Calculated properties

Boltzmann equation in the hybrid HSE06 predicts that ThB$_{4}$O$_{8}$ [C2/c] has a share of the lattice thermal conductivity that is tunnelling between modes at 300 K by the Boltzmann equation in HSE06 of 4.14 %, a ratio of the best direction's lattice thermal conductivity to the worst's at 300 K by the Boltzmann equation in HSE06 of 1.22, a lattice thermal conductivity in its worst direction at 300 K by the Boltzmann equation in HSE06 of 10.11 W/(m K), a mean width of the phonons, as a share of their frequency, at 300 K by the Boltzmann equation in HSE06 of 0.77 % and a mean lattice thermal conductivity in HSE06 at 300 K of 11.1 W/(m K). r²SCAN+rVV10 predicts that Ca$_{4}$Se$_{3}$S [R3m] has a bulk modulus of 38 GPa. As measured, Sr3MoN4 (Pbca) has a volume of 18.28 Å³/atom (diffraction). HSE predicts that Sr$_{3}$MoN$_{4}$ [Pbca] has a volume of 18.4 Å³ per atom. r²SCAN gives O3-NaScO2 [R-3m] a lattice thermal conductivity in its best direction at 300 K by the Boltzmann equation in r2SCAN of 15.42 W/(m K).